Ag6AlBi in Pmm2, +1.5% uniaxial strain along [010], other dimensions held by PBE → mean density of states in a window of roughly ±0.2 eV centred on E_F 0.295 states/eV per atom
BeCd3S2Se2 in P3m1, +1% biaxial strain in the (11-20) plane, other dimensions held by HSE06@PBE → computed band gap 1.70 eV
zincblende GaN, -0.75% biaxial strain in the (001) plane by MACE-MPA-0 (machine-learned potential) → mean atomic volume 11.6 Å³ per atom; vs experimental value: unstrained GaN (P63mc): volume 11.52 Å³/atom (diffraction)
LuRu3C in Pm-3m, -2.4% biaxial strain in the (110) plane by r2SCAN → density 12.12 g/cm³, average nearest-neighbor distance ⟨d_NN⟩ 2.187 Å, shortest bond length from Lu to its first coordination sphere 2.834 Å, largest Lu–ligand distance in the first coordination shell 2.956 Å, strain perpendicular to the (110) plane 1.814 %